{"compound": "Cd2Re2O7", "space_group": "Fd-3m", "method": "r²SCAN+D4", "formation enthalpy [eV atom⁻¹]": -1.59}
{"compound": "YbCl2", "space_group": "Pbca", "lab value": "a = 6.7, b = 13.18, c = 6.96 Å (diffraction, on the paper's own axes)", "method": "MS2", "unit-cell edge length a [Å]": 6.627, "lattice constant b [Å]": 12.960, "cell parameter along the c axis [Å]": 6.853}
{"compound": "Ba2CuTeO6", "space_group": "C2/m", "system": "on the r2SCAN structure", "method": "CAM-B3LYP", "theoretical band-gap energy [eV]": 6.64}
{"compound": "LaVO4", "space_group": "P21/c", "method": "r2SCAN meta-GGA", "cohesive energy [eV atom⁻¹]": 6.59}
{"compound": "rhombohedral B4C", "space_group": "R-3m", "lab value": "longitudinal speed of sound = 14080 m/s (ceramic, hot-pressed armor-grade), transverse speed of sound = 8.87 km/s (ceramic, ultrasonic), Debye temperature = 1480 K (polycrystal, from elastic constants, ultrasonic pulse-echo overlap)", "method": "BLYP", "P-wave velocity [km s⁻¹]": 13.8, "speed of sound (shear) [km s⁻¹]": 8.72, "T_Debye [K]": 1453}
{"compound": "BiCuOSe", "space_group": "P4/nmm", "method": "r2SCAN meta-GGA", "cohesive energy [eV atom⁻¹]": 3.60}
{"compound": "wurtz-stannite GaCd2AgS4", "lab value": "optical gap = 2.15 eV (orthorhombic, 300 K)", "method": "HSE06+D3", "theoretical band-gap energy [eV]": 2.32}
{"compound": "orthoferrite SmFeO3", "space_group": "Pnma", "system": "on the r2SCAN+U structure", "lab value": "optical gap = 2.06 eV", "method": "LC-ωPBE", "remark": "4f levels left out", "theoretical minimum direct band gap [eV]": 8.88}
{"compound": "A15 GaCr3", "space_group": "Pm-3n", "lab value": "volume = 12.58 Å³/atom (diffraction)", "method": "vdW-DF2", "mean atomic volume [Å3/atom]": 12.8}
{"compound": "szomolnokite (FeSO4·H2O)", "space_group": "C2/c", "lab value": "formation enthalpy = -1243 kJ/mol for FeH2SO5 (298.15 K, compiled experimental value)", "method": "HSE06 hybrid DFT", "formation enthalpy [eV atom⁻¹]": -1.42}
{"compound": "U3Si", "space_group": "I4/mcm", "method": "DFT-LDA", "magnetic moment [μB/atom]": 0.00}
{"compound": "AlB2-type hafnium diboride", "lab value": "volume = 9.90 Å³/atom (diffraction)", "method": "r²SCAN, at 300 K with vibrations", "mean atomic volume [Å3/atom]": 10.0}
{"compound": "tungsten(IV) chloride", "space_group": "C2/m", "lab value": "formation enthalpy = -443 kJ/mol (298 K)", "method": "RPBE", "formation enthalpy [eV atom⁻¹]": -0.81}
{"compound": "Ag2GeS3", "space_group": "Cmc21", "lab value": "a = 11.791, b = 7.079, c = 6.344 Å (diffraction, on the paper's own axes)", "method": "r²SCAN-L", "unit-cell edge length a [Å]": 11.812, "lattice constant b [Å]": 7.106, "cell parameter along the c axis [Å]": 6.465}
{"compound": "Cs2Cd3Te4", "space_group": "Ibam", "lab value": "a = 6.667, b = 13.01, c = 15.39 Å (diffraction, on the paper's own axes)", "method": "optB88-vdW", "unit-cell edge length a [Å]": 6.780, "lattice constant b [Å]": 13.243, "cell parameter along the c axis [Å]": 15.504}
{"compound": "cobalt monophosphide", "space_group": "Pnma", "method": "BEEF-vdW", "second-order elastic constant C33 [GPa]": 313, "second-order elastic constant C44 [GPa]": 111, "second-order elastic constant C66 [GPa]": 114}
{"compound": "BiCu3O2(SeO3)2Cl", "space_group": "Pmmn", "method": "DFT (PBEsol)", "ε_inf": 7.41}
{"compound": "Nb4AlC3", "space_group": "P63/mmc", "method": "BLYP", "mean atomic volume [Å3/atom]": 13.5}
{"compound": "chromium gallium carbide", "space_group": "P63/mmc", "method": "PBE+D3", "G_iso [GPa]": 129, "E (polycrystalline average) [GPa]": 314, "isotropic Poisson's ratio": 0.219, "second-order elastic constant C11 [GPa]": 339, "second-order elastic constant C12 [GPa]": 80.1, "second-order elastic constant C13 [GPa]": 122}
{"compound": "sinoite (disilicon dinitride oxide)", "lab value": "shear modulus = 100 GPa (ceramic, extrapolated to zero porosity, MgO additive, ultrasonic phase comparison), Young's modulus = 216.5 GPa (polycrystal, 100% dense, ultrasonic pulse-echo overlap and resonance), Poisson's ratio = 0.2 (ceramic, hot-pressed)", "method": "B3LYP", "G_iso [GPa]": 104, "E (polycrystalline average) [GPa]": 254, "isotropic Poisson's ratio": 0.226, "second-order elastic constant C11 [GPa]": 346, "second-order elastic constant C12 [GPa]": 102, "second-order elastic constant C13 [GPa]": 66.6}
{"compound": "Cu2Mg", "space_group": "Fd-3m", "lab value": "formation enthalpy = -0.121 eV/atom (C15)", "method": "SCAN", "formation enthalpy [eV atom⁻¹]": -0.18}
{"compound": "spinel tricobalt tetraoxide", "lab value": "formation enthalpy = -891 kJ/mol (298 K)", "method": "DFT (PBEsol)", "formation enthalpy [eV atom⁻¹]": -1.07}
{"compound": "Nb2SnC MAX phase", "space_group": "P63/mmc", "method": "DFT (PBE)", "formation enthalpy [eV atom⁻¹]": -0.45}
{"compound": "AlB2-type magnesium diboride", "space_group": "P6/mmm", "lab value": "Debye temperature = 750 K (AlB2 type, calorimetric, specific heat)", "method": "revPBE+D3", "P-wave velocity [km s⁻¹]": 11.1, "speed of sound (shear) [km s⁻¹]": 7.00, "T_Debye [K]": 1073}